* ordered Sn0.5Si0.5O2 in No. 47, at 10 GPa: DFT (r2SCAN) computed E_g (direct) 2.652 eV
* ordered W0.5Mo0.5O3 in No. 4: PBE0@PBE computed E_g (direct) 3.550 eV
* Cs4H4Se3SO16 in No. 1, sheared by +6.75% between the [100] and [010] axes: HSE06@PBE computed E_g (direct) 5.760 eV
* molybdenum ditelluride, atomically thin sheet, uniaxial strain of +4.8% parallel to the shortest primitive vector, no Poisson relaxation: PBE0@PBE computed E_g (direct) 2.171 eV
* InAl2P3 in No. 156, at 2 GPa: GLLB-SC computed E_g (direct) 3.080 eV
* low-temperature trilithium arsenate, (001) biaxial strain, ε_∥ = +1.5%, ε_⊥ = 0: HSE06@PBE computed E_g (direct) 6.081 eV
* ordered Ga0.75Al0.25N in No. 156, at 5 GPa: GW (G0W0@PBE) computed E_g (direct) 3.820 eV; vs experiment: Ga0.75Al0.25N (alloy, P63mc): band gap 3.95 eV (film, 106 nm, 300 K, spectroscopic ellipsometry)
* Au3NbSe4 in P-43m: hybrid DFT (HSE06) computed E_g (direct) 1.916 eV